Formula  Space group  System  Method  Remark  Result  experimental value
Mn-Ni compound Mn7Ni  I4/mmm, #139  -  MACE-MPA-0 (machine-learned potential)  not the ground state  volume 11.3 Å³/atom  -
lanthanum nickel copper silicide (La2NiCuSi4)  Amm2, #38  -1.2% biaxial strain in the (001) plane  MACE-MPA-0 (machine-learned potential)  -  E(ε) − E(0) 2.517 meV atom⁻¹; average in-plane stress (tensile positive) -1.843 GPa  -
LaTiFe2Ge2  P-3m1  -  r2SCAN  -  density ρ 7.146 g cm⁻³; average distance from each atom to its closest neighbor 2.523 Å; a-axis lattice constant 4.093 Å; length of lattice vector c 7.107 Å; mean distance between the iron site and the 7 closest atoms 2.467 Å  -
rubidium copper vanadium chloride (Rb2CuVCl6)  P-3m1, #164  -  r2SCAN  -  volume 25.1 Å³/atom  -
Ta-Nb-W-Mo compound TaNbWMo  F-43m, #216  -  PBEsol  -  volume 16.4 Å³/atom  -
C4H4TlI3N2  P-1, #2  -  rVV10  -  theoretical direct gap Eg,dir 1.433 eV  -
cesium rubidium lanthanum oxide (CsRbLa2O4)  P-6m2, #187  -2% uniaxial strain along [1-100]  r2SCAN  -  volume 20.2 Å³/atom  -
Ca-Au-In-Sn compound CaAu4In2Sn  R-3m, #166  -  PET-OMat-S (machine-learned potential)  -  ΔEf -0.36 eV/atom  -
Ni4Rh5Cu  P4/mmm  -  MACE-MPA-0 (machine-learned potential)  without LO-TO splitting  highest phonon wavenumber at q = 0 (without LO–TO splitting) 224 1/cm  -
lanthanum manganese antimonide (La3MnSb5)  P6_3/mcm, #193  -  PET-OMat-S (machine-learned potential)  -  C44 14.44 GPa; Poisson's ratio from the Hill-averaged bulk and shear moduli 0.331; longitudinal wave speed cL in a polycrystal 3.077 km/s; isotropic aggregate VS 1.547 km/s; Debye temperature from elastic wave velocities 170.5 K  -
C14H8S2  P2_1/c, #14  at 4 GPa  rVV10  -  volume 9.2 Å³/atom  -
BePbPSb  Cc, #9  on the lattice of BeSnPSb  PBEsol  -  bulk modulus 68 GPa  -
wurtzite ZnTe  P63mc  -1% uniaxial strain along [11-20]  PBEsol  -  theoretical band gap 1.28 eV  ZnTe (P63mc): band gap 2.3 eV (nanostructure, micro-photoluminescence of single nanowires at room temperature)
ZrTe (zirconium monotelluride)  P6_3mc, #186  -  PBEsol  -  E − E(I41md) 600.7 meV atom⁻¹  -
BaSrTi2O6 (BST 50/50)  Pmm2, #25  -  GW (G0W0 from PBE)  -  theoretical band gap 3.86 eV  Ba0.5Sr0.5TiO3 (alloy, Pm-3m): optical gap 3.05 eV (film, spin-coated at 5500 rpm on Si(100), annealed 850 C, reflectance Tauc plot)
RePd6Au2  C2/m  +1% biaxial strain in the (010) plane  r2SCAN  -  volume 15.4 Å³/atom  -
iron platinum palladium arsenide (FePt4PdAs)  P4/mmm, #123  on the lattice of FePt4PdP  N12  -  net magnetization 0.00 μ_B/atom  -
cadmium aluminum telluride (Cd2Al2Te5)  P-3m1, #164  -  r²SCAN+D3(BJ)  -  ΔEf -0.44 eV/atom  -
Ta-Co-Al compound TaCo4Al3  P4/mmm, #123  -  PBEsol+DMFT  -  largest local d moment surviving at long times in the paramagnet 0.142 μB; largest instantaneous d-shell moment m_inst 1.393 μB; QP mass enhancement 1.296  -
CsCdAs3O6  R3, #146  -  GW (G0W0 from PBE)  -  theoretical band gap 4.22 eV  -
Hf-Cr-Ru-Al compound HfCrRuAl  F-43m, #216  +2.4% biaxial strain in the (111) plane, other dimensions held  rSCAN  -  net magnetization 0.75 μ_B/atom  -
rock-salt zinc(II) oxide  Fm-3m, #225  -  r2SCAN  -  electron effective mass m* 0.22 mₑ  ZnO (hexagonal (C6v), P63mc): electron mass 0.28 m_e (single crystal)
CuGaO2  Pna21  -0.8% uniaxial strain along [001]  r2SCAN  -  a-axis lattice constant 5.359 Å; lattice constant b 6.530 Å; length of lattice vector c 5.398 Å; density ρ 5.811 g cm⁻³; average distance from each atom to its closest neighbor 1.881 Å; shortest bond length from O to its first coordination sphere 1.851 Å  CuGaO2 (Pna21): a = 5.46, b = 6.61, c = 5.274 Å (293 K, synchrotron powder X-ray diffraction, on the paper's own axes); unstrained CuGaO2 (R-3m): density 6.034 g/cm³ (X-ray)
Pt-Au-Cu compound Pt4AuCu5  P4/mmm, #123  -  EAM (force field)  -  volume 13.1 Å³/atom  -